DFT results

Li₂Mn₃GaO₈ in R3̄m by SevenNet-l3i5 (machine-learned potential) -> mean atomic volume 10.5 Å³ per atom
GaP (gallium phosphide) in R3̄m by LDA -> mean atomic volume 20.1 Å³ per atom [experiment: GaP (F-43m): volume 20.24 Å³/atom (diffraction)]